{"compound": "Ca2Cu4SSe3", "space_group": "Cm", "method": "PET-MAD-S 1.6 (machine-learned potential)", "K0 [GPa]": 69}
{"compound": "Ba2Rh2Zn", "space_group": "R-3m", "system": "-2.4% biaxial strain in (0001), no Poisson relaxation", "method": "r²SCAN", "remark": "doubtful", "average DOS within approximately ±0.2 eV of the Fermi level [states/eV per atom]": 0.702}
{"compound": "AlAsB2PSb", "space_group": "Cm", "method": "PET-OMat-S (machine-learned potential)", "cell volume per atom [Å³/atom]": 18}
{"compound": "GePtS", "space_group": "P213", "method": "r²SCAN", "effective mass of electrons [m0]": 1.59}
{"compound": "rhombohedral Sb2Te3", "space_group": "R-3m", "system": "under +3.6% shear between [1-100] and [11-20]", "experimental value": "unstrained Sb2Te3 (rhombohedral, R-3m): highest zone-centre phonon 165 cm⁻¹ (Raman spectroscopy)", "method": "vdW-DF2", "remark": "without LO-TO splitting", "highest phonon wavenumber at q = 0 (without LO–TO splitting) [1/cm]": 146}
{"compound": "Ge2Mg2P3Sb", "space_group": "C2", "method": "r²SCAN", "cell volume per atom [Å³/atom]": 24}
{"compound": "AgCdCuGeS2Se2", "space_group": "C2", "method": "r²SCAN", "cell volume per atom [Å³/atom]": 23}
{"compound": "Pd5Ti3", "space_group": "P4/mmm", "system": "(110)-plane biaxial strain: -1.6%", "method": "GGA-PBEsol", "cell volume per atom [Å³/atom]": 15}
{"compound": "GaIrS", "space_group": "Pmn21", "method": "GGA-PBEsol", "formation enthalpy [eV/atom]": -0.5}
{"compound": "Ga2InSe2", "space_group": "R3m", "method": "GGA-PBEsol", "K0 [GPa]": 45}
{"compound": "MgCu2GeSe4", "space_group": "I-42m", "system": "-1.5% uniaxial strain along [001]", "method": "GW (G₀W₀@HSE06)", "calculated lowest direct band-gap energy E_dir [eV]": 1.313}
{"compound": "NW2", "space_group": "P63/mmc", "system": "+1.6% biaxial strain in (0001), no Poisson relaxation", "method": "HSE", "softest optical mode frequency at q = 0 (negative if unstable) [1/cm]": 38.13}